formula	symmetry	case	method	remark	result	experimental value
Sn3SSe5	R3	+2.4% shear strain between [1-100] and [11-20]	HSE06+D3(BJ)	-	calculated VBM–CBM gap 1.30 eV	unstrained Sn3SSe5 (alloy, P-3m1): optical gap 1.41 eV (300 K, piezoreflectance)
CdLiPS4	I-4	-	PBEsol	-	ε(0) 8.4	-
LuLi3As2	P-3m1	-	PBEsol	-	heat of formation -0.97 eV atom⁻¹	-
InPt2Mg	I4/mmm	-	PBEsol	without LO-TO splitting	highest Γ-point phonon frequency 289 cm-1	-